1. A15 V3Sn [Pm-3n], -0.5% biaxial strain in the (111) plane: hybrid DFT (HSE06) theoretical band gap 0.0 eV; vs experiment: unstrained V3Sn (Pm-3n): band gap 0 eV (a metal, no gap)
2. Ba₂YZrO₆ [C2/m], +2.25% equibiaxial strain in (010), other strain components zero: SCAN theoretical band gap 0.0 eV
3. InSn3 [I-42d]: AM05 theoretical band gap 0.0 eV
4. B₂Al₅As₄Bi₃ [R3m]: DFT-PBEsol theoretical band gap 0.0 eV
5. Fe₁₄CoPt [I4/mmm]: PBEsol+DMFT theoretical band gap 0.0 eV
6. CsLaSn₂O₆ [P4/mmm], -1.5% strain along the [001] axis, no transverse cell relaxation: DFT-PBEsol theoretical band gap 1.2 eV
7. Ti4Al3 [P6/mmm], +2% uniaxial strain along [11-20], other dimensions held: hybrid DFT (HSE06) theoretical band gap 0.0 eV
8. hexagonal USi₂, +3% equibiaxial strain in (101̄0), other strain components zero: WC theoretical band gap 0.0 eV
9. Ni₂Cu₃ [Immm], (100) plane strained biaxially by +2%: HISS theoretical band gap 0.0 eV
10. PbSnO₃ [R3̄], at p = 10 GPa: hybrid DFT (HSE06) theoretical band gap 3.6 eV; vs experiment: PbSnO3 (Fd-3m) at ambient pressure: band gap 2.8 eV (powder, UV-vis diffuse reflectance)
11. CsKTeSe [P3m1], -1.2% uniaxial strain along [11-20]: DFT-PBEsol theoretical band gap 0.5 eV
12. ordered HfSTe₀.₅Se₀.₅ [Pmc2₁]: vdW-DF-C09 theoretical band gap 0.0 eV
13. Fe₃SiTe₂ [P6₃/mmc]: HSE03 theoretical band gap 0.0 eV
14. W₅Mn [Cmmm]: DFT-PBEsol theoretical band gap 0.0 eV
15. ZrS₂ [P6₃mc]: DFT (r2SCAN) theoretical band gap 1.3 eV; vs experiment: ZrS2 (P-3m1): band gap 1.82 eV
16. TiRu2Ni3Al4 [P4mm]: DFT (LDA) theoretical band gap 0.0 eV